DFT results

Task: estimate the PET-OMAD-S (machine-learned potential) result for W3Hf3C5N [#157].
Answer: mean atomic volume 11 Å^3/atom

Task: estimate the HSE06@PBE result for the (110) surface of Ga2AlSb3 [C2221] (17.4 Å film).
Answer: theoretical smallest direct gap 0.942 eV

Q: What does revPBE+D3(BJ) give for the Se_Te defect (site 1 of 3) in a sheet of BiSb3S3Te3 (site fraction 1/6) (remark: doubtful)?
A: The CBM depth below vacuum is 4.0 eV.

Task: estimate the PBE result for ordered Pb2Si0.5Ge0.5 [#123].
Answer: density of states within about 0.2 eV of the Fermi energy 0.322 states/eV per atom

Q: What does PBEsol give for a (010)-oriented surface of cadmium metavanadate [#12] (3.6 Å slab)?
A: The CBM depth below vacuum is 4.9 eV.

Q: What does PBEsol give for the Fe_Cr defect (next to 1 C) in Cr2Nb2CN [#99] (site fraction 1/8)?
A: The lattice parameter a is 3.035 Å, the lattice constant c is 7.204 Å, the avg. dopant–NN distance is 1.932 Å and the relative variation of the volume per atom is -0.247 %.

Q: What does r2SCAN give for tin lead sulfide (SnPbS2) [#123]?
A: The frequency of the highest optical mode at Γ in the computed cell is 128.8 cm^-1.

Task: estimate the r2SCAN result for a (110)-oriented surface of cadmium(II) oxide [#225] (9.9 Å slab).
Answer: surface energy per unit area 1.5 J/m2
As measured, CdO (Fm-3m) has a mean surface energy of 0.5 J/m² (rough surface enthalpy from heat of dissolution of powder, heat of solution calorimetry).

Q: What does PBEsol give for the Bi_Pb defect (site 2 of 2) in ordered PbGe2.5Si2.5 [#156] (site fraction 1/6)?
A: The density of states within about 0.4 eV of the Fermi energy is 0.174 states/eV per atom.

Task: estimate the PBE result for the Mn_Li defect in Sr3LiSbO6 [#167] (site fraction 1/4) (remark: doubtful: the moment doesn't fit the electron count, so bands are partly filled on this k-mesh).
Answer: total spin moment m_s of the cell 4.561 μB and maximum local spin moment 4.005 μB

Q: What does PBEsol give for a (11-20)-oriented surface of scandium indium aluminum nitride (ScInAlN3) [#156] (9.4 Å slab)?
A: The CBM depth below vacuum is 3.8 eV.

Task: estimate the r2SCAN result for LiGaSe2 [I-42d].
Answer: directional harmonic mean hole mass ⟨1/m_h*⟩⁻¹ 0.491 m_e

Q: What does RPBE give for a (100)-oriented surface of tin monophosphide [#107] (7.6 Å slab)?
A: The CBM depth below vacuum is 4.4 eV.

Q: What does r2SCAN+rVV10 give for Ti2Pb2O5S [#38]?
A: The mean atomic volume is 15 Å^3/atom.

Q: What does HSE06@PBE give for a (001)-oriented surface of rock-salt sodium bromide [#225] (5.9 Å slab)?
A: The CBM depth below vacuum is 1.9 eV.
Experimentally, NaBr (Fm-3m) has an electron affinity of 0.4 eV (experimental parameter quoted from the review by Poole et al.).

Q: What does r2SCAN give for a 2D slab of Ge4Te3SSe4?
A: The density of states within about 0.4 eV of the Fermi energy is 0.299 states/eV per atom.